Calculations on Ru6ThLaB4 (space group P6/mmm, no. 191) with GGA-PBEsol yield an elastic stiffness coefficient c33 of 376.6 GPa, an elastic stiffness coefficient c44 of 92.97 GPa, a max. Γ phonon freq. (computed cell) of 697.1 1/cm, an energy relative to the composition-weighted average of ThRu3B2 and LaRu3B2 in their P6/mmm forms of -0.490 meV atom⁻¹, a Poisson's ratio ν_H in the Hill approximation of 0.309 and a longitudinal sound velocity v_l (polycrystalline) of 5.968 km s⁻¹.
Calculations on TaVP2 (space group Imm2) with GGA-PBEsol yield a formation energy per atom of -0.9 eV per atom.
With PBE0, we obtain for Si7Ge (space group P-43m) a calculated band gap E_g of 1.7 eV.
With PET-MAD-S 1.6+D3(BJ) (machine-learned potential), we obtain for BiSbTe3 (space group P2/m) (remark: without LO-TO splitting) an ω_max(Γ) of 168 1/cm. Measurements on BiSbTe3 (alloy, R-3m) find a highest zone-centre phonon of 155.5 cm⁻¹ (Raman).
With BLYP, we obtain for neutral germanium on the silicon site in Si4GeC3 (space group P-43m, no. 215) (32-site supercell) a DOS within ~0.4 eV of E_F of 0.096 states/eV per atom.
Calculations on a neutral zirconium-site vacancy in ordered Hf0.5Zr0.5N (space group I41/amd, no. 141) (32-site supercell) with GGA-PBEsol yield a DOS within ~0.4 eV of E_F of 0.259 states/eV per atom.
Calculations on NiP (space group Pbca, no. 61) with GGA-PBEsol yield a DOS within ~0.4 eV of E_F of 0.373 states/eV per atom.
Calculations on a 2D form of Sb3GaSe4Te2 with TPSS (remark: doubtful) yield an ionisation energy of 5.1 eV.